Calculated properties

We ran SevenNet-l3i5 (machine-learned potential) on HfSn₃O₈ (C222) and found that its atomic volume is 14 Å^3/atom.
When Co₃PtSi₄ (R3) (-1% uniaxial strain along [0001]) is calculated with GFN1-xTB (tight binding), the atomic volume is 13 Å^3/atom.
We ran r²SCAN+rVV10 on MgSnO₂ (P4/nmm) and found that its atomic volume is 17 Å^3/atom.
We ran PBE on Ti2SiO (Cmmm) and found that its atomic volume is 14 Å^3/atom.
We ran r²SCAN on HfTaC₂ (R3̄m) and found that its atomic volume is 12 Å^3/atom.
In the lab, unstrained PbCl2 (Pnma) shows a volume of 25.91 Å³/atom (diffraction). When cotunnite (PbCl₂) (Pnma) (+4.5% biaxial strain in the (001) plane) is calculated with r²SCAN, the atomic volume is 28 Å^3/atom.
We ran PBE on PbZnSeTe (R3m) and found that its atomic volume is 30 Å^3/atom.
When Ru₃Pt (Pm3̄m) is calculated with PET-OMat-S (machine-learned potential), the atomic volume is 14 Å^3/atom.